Task: estimate the PBEsol result for BaGa5 (P6/mmm, hexagonal) (remark: without LO-TO splitting).
Answer: highest-frequency Γ mode without LO–TO splitting 172 1/cm

Q: What does rVV10 give for graphite (C) (P63/mmc, hexagonal) (+1% isotropic strain within the (0001) plane) (remark: without LO-TO splitting)?
A: The highest-frequency Γ mode without LO–TO splitting is 1466 1/cm.
Experiment gives unstrained C (hexagonal graphite, P63/mmc) a highest zone-centre phonon of 1588 cm⁻¹ (infrared spectroscopy).